Simulation summary

Pt4GeSi3 (space group Pm) by r2SCAN meta-GGA => lattice parameter a 5.669 Å, cell length b 3.624 Å, lattice parameter c 6.014 Å, density ρ 12.60 g cm⁻³, average distance from each atom to its closest neighbor 2.427 Å, ∠(a, c) of the conventional cell 90.16 deg
BaPbSn2O6 (space group Amm2, No. 38), biaxial ε∥ = -1%, (001) plane by DFT (PBEsol) => lattice parameter a 8.117 Å, cell length b 5.740 Å, lattice parameter c 5.875 Å, density ρ 8.224 g cm⁻³, average distance from each atom to its closest neighbor 2.153 Å, minimum first-shell distance around O 2.029 Å
MnPtAgGe (space group F-43m, No. 216) by DFT (PBEsol) => lattice parameter a 6.258 Å, density ρ 11.67 g cm⁻³, average distance from each atom to its closest neighbor 2.710 Å
B27 TiSi, uniaxial [001] strain of +2.4% by DFT (PBEsol) => lattice parameter a 6.418 Å, cell length b 3.606 Å, lattice parameter c 5.084 Å, density ρ 4.288 g cm⁻³, average distance from each atom to its closest neighbor 2.477 Å, minimum first-shell distance around Ti 2.556 Å; vs lab value: TiSi (Pnma): a = 6.55, b = 3.64, c = 4.99 Å (published cell of synthetic TiSi, on the paper's own axes); unstrained TiSi (orthorhombic, Pnma): density = 4.34 g/cm³ (printed as specific gravity)
TiRuNi2Si8 (space group Cmmm, No. 65), 12 GPa by DFT (PBEsol) => lattice parameter a 6.809 Å, cell length b 12.87 Å, lattice parameter c 3.605 Å, density ρ 5.161 g cm⁻³, average distance from each atom to its closest neighbor 2.312 Å, minimum first-shell distance around Ti 2.499 Å
Ti2MoN3 (space group P-3m1) by DFT (PBEsol) => lattice parameter a 2.955 Å, lattice parameter c 7.493 Å, density ρ 6.847 g cm⁻³, average distance from each atom to its closest neighbor 2.103 Å, minimum first-shell distance around Mo 2.160 Å, first-shell Mo bond distance (max.) 2.160 Å
PbGe2SiO8 (space group P3m1, No. 156) by DFT (PBEsol) => lattice parameter a 5.708 Å, lattice parameter c 9.544 Å, density ρ 3.135 g cm⁻³, average distance from each atom to its closest neighbor 1.700 Å
La2Os2Co (space group Cmce, No. 64) by DFT (PBE) => lattice parameter a 4.990 Å, cell length b 10.68 Å, lattice parameter c 8.168 Å
BaNiSTe (space group Pmm2, No. 25), 4 GPa by DFT (PBEsol) => lattice parameter a 4.401 Å, cell length b 4.617 Å, lattice parameter c 9.097 Å, density ρ 6.390 g cm⁻³, average distance from each atom to its closest neighbor 2.556 Å, minimum first-shell distance around Te 2.433 Å
WVS4 (space group P-3m1, No. 164), biaxial ε∥ = -2%, (0001) plane by PBE+D3(BJ) => lattice parameter a 3.084 Å, lattice parameter c 23.86 Å, density ρ 6.136 g cm⁻³, average distance from each atom to its closest neighbor 2.359 Å, minimum first-shell distance around S 2.324 Å, first-shell S bond distance (max.) 2.393 Å
TiGeSi2N4O2 (space group P1, No. 1), uniaxial [010] strain of -2.4% by DFT (PBEsol) => lattice parameter a 5.099 Å, cell length b 5.297 Å, lattice parameter c 5.462 Å, density ρ 3.343 g cm⁻³, average distance from each atom to its closest neighbor 1.713 Å, minimum first-shell distance around O 1.635 Å
In3Cu5O4 (space group Cm, No. 8) by DFT (PBEsol) => lattice parameter a 5.898 Å, cell length b 6.163 Å, lattice parameter c 10.23 Å, density ρ 6.486 g cm⁻³, average distance from each atom to its closest neighbor 1.912 Å, ∠(a, c) of the conventional cell 90.84 deg
HfTiSi4 (space group F222), at 5 GPa by DFT (PBE) => lattice parameter a 4.886 Å, cell length b 8.351 Å, lattice parameter c 8.709 Å, density ρ 6.330 g cm⁻³, average distance from each atom to its closest neighbor 2.576 Å, minimum first-shell distance around Ti 2.606 Å
Mg2AsI (space group R3m, No. 160) by DFT (PBEsol) => lattice parameter a 4.420 Å, lattice parameter c 22.14 Å, density ρ 3.331 g cm⁻³, average distance from each atom to its closest neighbor 2.609 Å, minimum first-shell distance around I 2.941 Å, first-shell I bond distance (max.) 3.305 Å
BaFe8Cd3 (space group I41/amd) by DFT (PBE) => lattice parameter a 11.12 Å, lattice parameter c 6.720 Å
InP3O9 (space group Cc, No. 9) by r2SCAN meta-GGA => lattice parameter a 13.61 Å, cell length b 6.611 Å, lattice parameter c 9.692 Å, density ρ 3.376 g cm⁻³, average distance from each atom to its closest neighbor 1.555 Å, ∠(a, c) of the conventional cell 127.5 deg; vs lab value: density = 3.44 g/cm³ (monoclinic, calculated from lattice parameters)
β-SrSi2 (space group I4_1/amd, No. 141), uniaxial [001] strain of +2.4% by r2SCAN meta-GGA => lattice parameter a 4.423 Å, lattice parameter c 14.15 Å, density ρ 3.451 g cm⁻³, average distance from each atom to its closest neighbor 2.640 Å, minimum first-shell distance around Si 2.340 Å, first-shell Si bond distance (max.) 2.515 Å; vs lab value: SrSi2 (α-ThSi2 type, I41/amd): density = 3.51 g/cm³ (high-pressure high-temperature synthesised form, X-ray diffraction); unstrained SrSi2 (I41/amd): a = 4.438, c = 13.83 Å
diamond (C) by DFT (PBEsol) => lattice parameter a 3.558 Å, density ρ 3.544 g cm⁻³, average distance from each atom to its closest neighbor 1.540 Å; vs lab value: a = 3.567 Å (diamond, 298 K, recovered after high-pressure laser heating, powder XRD), density = 3.5 g/cm³ (diamond, 300 K)
RuMnO4 (space group Cmmm) by DFT (PBE) (remark: doubtful) => lattice parameter a 6.349 Å, cell length b 6.441 Å, lattice parameter c 2.958 Å, density ρ 6.040 g cm⁻³, average distance from each atom to its closest neighbor 1.918 Å
Cr2Fe2C (space group P4/mmm, No. 123), uniaxial [001] strain of +1% by DFT (PBE) (remark: doubtful) => lattice parameter a 3.676 Å, lattice parameter c 3.873 Å, density ρ 7.224 g cm⁻³, average distance from each atom to its closest neighbor 2.010 Å, minimum first-shell distance around Cr 1.937 Å, first-shell Cr bond distance (max.) 2.670 Å
ordered In0.75Ga0.25P (space group P-4m2, No. 115), biaxial ε∥ = -1.6%, (001) plane by DFT (PBE) => lattice parameter a 4.062 Å, lattice parameter c 11.91 Å, density ρ 4.547 g cm⁻³, average distance from each atom to its closest neighbor 2.501 Å, minimum first-shell distance around P 2.420 Å, first-shell P bond distance (max.) 2.557 Å
Ba3IrMn2O9 (space group R3m, No. 160) by DFT (PBEsol) => lattice parameter a 5.623 Å, lattice parameter c 21.38 Å, density ρ 7.302 g cm⁻³, average distance from each atom to its closest neighbor 2.101 Å
LiBeAs (space group P63/mmc) by DFT (PBE) => lattice parameter a 3.777 Å, lattice parameter c 7.606 Å, density ρ 3.211 g cm⁻³, average distance from each atom to its closest neighbor 2.418 Å; vs lab value: LiBeAs (ZrSiS type, P4/nmm): density = 3.41 g/cm³ (single crystal)
Nb8C3N5 (space group Pmmm, No. 47), biaxial ε∥ = +0.5%, (001) plane by DFT (PBE) => lattice parameter a 3.151 Å, cell length b 4.447 Å, lattice parameter c 12.62 Å, density ρ 7.975 g cm⁻³, average distance from each atom to its closest neighbor 2.200 Å, minimum first-shell distance around Nb 2.155 Å